Task: estimate the PBE+D3(BJ) result for rhombohedral SnSi4C5 [R3m].
Answer: electron effective mass 0.37 m_e

Task: estimate the DFT (PBEsol) result for Ge2Bi2Te5 [Cm] (-1% biaxial strain in the (100) plane) (remark: doubtful: the gap is so narrow that the bands may be crossed or inverted).
Answer: theoretical band gap 0.14 eV

Q: What does DFT (PBEsol) give for cubic InWO3 [Pm-3m] (under uniaxial strain of -1.5% in the [001] direction)?
A: The energy relative to the unstrained cell is 3.286 meV/atom and the uniaxial stress, positive in tension is -5.589 GPa.

Q: What does DFT (PBEsol) give for fcc nickel?
A: The volume is 10.4 Å³/atom.
In experiments on it, the volume is 10.94 Å³/atom (293 K, diffraction).

Q: What does PBE+D3(BJ) give for trigonal InGa2AlSe4 [P3m1] ((0001) in-plane biaxial strain of +2%, no out-of-plane cell relaxation)?
A: The hole mass (harmonic mean over directions) is 0.223 m_e, the energy relative to the unstrained cell is 6.296 meV/atom and the mean in-plane stress, positive in tension is 1.965 GPa.

Task: estimate the DFT (PBEsol) result for monoclinic SrLa2P2Cl2 [Cc] ((001)-plane biaxial strain: +1%).
Answer: strain normal to the (001) plane -0.772 %

Q: What does DFT (PBEsol) give for rhombohedral In2Al3NP4 [R3m] (at p = 4 GPa)?
A: The lattice constant a is 3.774 Å, the lattice constant c is 46.98 Å, the density is 3.855 g/cm³, the mean distance to the nearest neighbour is 2.252 Å, the shortest distance from Al to its first shell of neighbours is 1.870 Å and the longest distance from Al to its first shell of neighbours is 2.329 Å.

Q: What does PET-OMAD-S (machine-learned potential) give for tetragonal Ga2AlPAs2 [I-4m2]?
A: The formation energy is -0.37 eV/atom.